Calculated properties

| Crystal | Symmetry | Functional | ΔEf [eV atom⁻¹] | measured |
|---|---|---|---|---|
| Pt2AgSi | Cmcm | r²SCAN | -0.45 | - |
| LaMnO₃ | C2/c, #15 | r²SCAN+U+rVV10 | -3.03 | LaMnO3 (Pnma): formation enthalpy = -1425 kJ/mol (298.15 K, experimental standard enthalpy) |
| ErNi4Cd | F-43m | PBE | -0.37 | - |
| RbIO₃ | R3m, #160 | r²SCAN+rVV10 | -1.07 | - |